hybrid DFT (HSE06) gives Ta$_{2}$SnO$_{6}$ (space group C2/c, No. 15) (P = 10 GPa) an a-axis lattice constant of 16.77 Å, a b-axis length of 4.792 Å, a unit cell dimension c of 5.397 Å, a mass per unit volume of 8.832 g/cm^3, a nearest-neighbor distance averaged over all atoms of 1.917 Å and a shortest Ta nearest-neighbour distance of 1.860 Å.

DFT (r2SCAN) predicts that Cu2HgSnSe2S2 (space group Fmm2) (-0.8% biaxial strain in the (001) plane) has an a-axis lattice constant of 8.024 Å, a b-axis length of 8.034 Å, a unit cell dimension c of 11.35 Å, a mass per unit volume of 6.072 g/cm^3, a nearest-neighbor distance averaged over all atoms of 2.385 Å and a shortest Cu nearest-neighbour distance of 2.291 Å.

DFT (r2SCAN) gives ScMnGe (space group P-62m) an a-axis lattice constant of 6.844 Å, a unit cell dimension c of 3.881 Å, a mass per unit volume of 5.460 g/cm^3, a nearest-neighbor distance averaged over all atoms of 2.665 Å and a minimum pair distance r$_{min}$ around Mn sites of 2.586 Å. In the lab, it shows a = 6.677 Å.

DFT (r2SCAN) predicts that NiSiP$_{2}$ (space group P$\bar{4}$m2, No. 115) ((001) biaxial strain, ε = -0.5%) has an a-axis lattice constant of 3.454 Å, a unit cell dimension c of 5.547 Å, a mass per unit volume of 3.732 g/cm^3, a nearest-neighbor distance averaged over all atoms of 2.203 Å, a shortest Ni nearest-neighbour distance of 2.190 Å and a longest center-to-vertex distance in the Ni coordination polyhedron of 2.190 Å.